MgAuF4 (P21/c) by LDA -> calculated energy band gap 0.00 eV
trigonal ordered TiSSe0.5Te0.5 (P3m1), lattice fixed to that of Hf2S2SeTe by LDA -> calculated energy band gap 0.00 eV
Mg2BN2Cl (C2/c) by HSE06 -> calculated energy band gap 4.75 eV
CoPS (P213) by r²SCAN -> calculated energy band gap 1.41 eV [measured: CoPS (pyrite-type derivative, tetragonal): band gap = 0.4 eV (298 K)]
YTiGe (P4/nmm) by HSE06 -> calculated energy band gap 0.00 eV
tetragonal RbHI2 (I4/mcm) by HISS -> calculated energy band gap 5.10 eV
tetragonal K2TeBr4I2 (I4/m), biaxially strained by +3% in the (001) plane by TPSSh -> calculated energy band gap 2.37 eV
Cu4Ni2Sn3Sb3 (R32), +1% biaxial strain in the (11-20) plane by PBEsol+DMFT -> calculated energy band gap 0.00 eV
trigonal CdHg5S4Te2 (P3m1), [11-20] axis strained uniaxially by +3% by SOGGA -> calculated energy band gap 0.00 eV
tetragonal Zr2TiCu (P42/mmc) by GGA-PBEsol -> calculated energy band gap 0.00 eV
rhombohedral KAl2NbO6 (R3) by DD-RSH-CAM -> calculated energy band gap 6.24 eV
tetragonal BaAu2Te2 (I4/mmm) by r²SCANh -> calculated energy band gap 0.86 eV
MgAl2O4 spinel by optB88-vdW -> calculated energy band gap 5.57 eV
SrPdAl3 (I4mm) by LDA -> calculated energy band gap 0.00 eV
B1 BaTe, under 0.5 GPa pressure by B3PW91 -> calculated energy band gap 2.38 eV
orthorhombic AgGaSTe (I212121) by GW (G0W0@HSE06) -> calculated energy band gap 1.80 eV
trigonal Ba3Al2 (P-3m1), lattice fixed to that of Ba3Mg2 by AM05 -> calculated energy band gap 0.00 eV
VZr2Se5S (Cm) by HSE12s (remark: doubtful: the run may have ended in a false, metastable or unconverged electronic or spin state) -> calculated energy band gap 0.00 eV
orthorhombic BaScLiSSe2 (Cmcm), biaxially strained by -1% in the (100) plane by HISS -> calculated energy band gap 2.42 eV
rhombohedral BaAg2Zn (R-3m) by N12 -> calculated energy band gap 0.00 eV
Sc3InN4 (Pmmm), -1.2% biaxial strain in the (010) plane by AM05 -> calculated energy band gap 0.64 eV
rhombohedral ordered Hg0.75Zn0.25Se (R3m) by HSE06 -> calculated energy band gap 0.19 eV
orthorhombic Ga2Se3 by AM05 -> calculated energy band gap 0.48 eV [measured: Ga2Se3 (phase not stated): band gap = 1.98 eV]
monoclinic ordered Al0.4In0.2Ga0.4As (Cm) by HSE06 -> calculated energy band gap 1.53 eV
orthorhombic Cu2SnS3 (Imm2) by LDA+SOC -> calculated energy band gap 0.00 eV
monoclinic NiAgCu3Al2 (Cm) by r²SCAN -> calculated energy band gap 0.00 eV
rhombohedral ordered CdIn0.5Al1.5O4 (R-3m) by HSE06 -> calculated energy band gap 3.54 eV
tetragonal KZnAs (P4/nmm) by HSE06 -> calculated energy band gap 0.81 eV
tetragonal LiScO2 (I41/amd), lattice fixed to that of LiAlO2 by HSE06 -> calculated energy band gap 5.04 eV
ferroelectric LiNbO3 (R3c), biaxially strained by -1% in the (11-20) plane by DD-r²SCANH -> calculated energy band gap 5.82 eV [measured: unstrained LiNbO3 (R3c): band gap = 4.0 eV (approximate)]
orthorhombic NbWAl (Cmcm) by HSE06 -> calculated energy band gap 0.00 eV
monoclinic BaSF (C2/m) by TPSS -> calculated energy band gap 2.72 eV [measured: band gap = 2.7 eV (optical reflectance)]